Computed values

When LaNi₂Si (space group R3̄m) is calculated with HSE06 hybrid DFT (remark: without LO-TO splitting), the highest optical phonon frequency at Γ is 355 cm^-1.

In experiments on MgF2 (P42/mnm) at ambient pressure, the highest zone-centre phonon is 515 cm⁻¹ (polarized Raman scattering at room temperature). When MgF₂ (magnesium fluoride) (space group Pa3̄) (at 2 gigapascals) is calculated with r2SCAN meta-GGA (remark: without LO-TO splitting), the highest optical phonon frequency at Γ is 486 cm^-1.

When L12 HfIr₃ (+2.25% shear, axes [001] and [110]) is calculated with DFT (PBEsol) (remark: without LO-TO splitting), the highest optical phonon frequency at Γ is 182 cm^-1.

We ran MACE-MPA-0 (machine-learned potential) on Pd7Li (space group Fm-3m) (remark: without LO-TO splitting) and found that its highest optical phonon frequency at Γ is 284 cm^-1.

When BaHN (space group Pnma) is calculated with PET-MAD-S 1.6 (machine-learned potential) (remark: without LO-TO splitting), the highest optical phonon frequency at Γ is 3208 cm^-1.

When YAuAgAl (space group F4̄3m) is calculated with HSE06 hybrid DFT (remark: without LO-TO splitting), the highest optical phonon frequency at Γ is 198 cm^-1.

We ran HSE06 hybrid DFT on Mg2SnGeAs4 (space group I-4) (remark: without LO-TO splitting) and found that its highest optical phonon frequency at Γ is 297 cm^-1.

When CsLaHgBr₆ (space group P312) (at 1 gigapascals) is calculated with HSEsol (remark: without LO-TO splitting), the highest optical phonon frequency at Γ is 176 cm^-1.

When Pb2HgSnSe4 (space group P2/m) is calculated with DFT-LDA (remark: without LO-TO splitting), the highest optical phonon frequency at Γ is 150 cm^-1.

When Ti4Pt3NiGe4 (space group R3m) is calculated with r2SCAN meta-GGA (remark: without LO-TO splitting), the highest optical phonon frequency at Γ is 307 cm^-1.

Measurements on S (Fddd) at ambient pressure find a highest zone-centre phonon of 477 cm⁻¹ (the highest of the modes with A_g symmetry, below 20 K, by vibrational spectroscopy). When S (space group Cmme) (at 2 GPa) is calculated with rVV10 (remark: without LO-TO splitting), the highest optical phonon frequency at Γ is 707 cm^-1.

When InAl₂B₂N₅ (space group Imm2) is calculated with MACE-MPA-0+D3(BJ) (machine-learned potential) (remark: without LO-TO splitting), the highest optical phonon frequency at Γ is 886 cm^-1.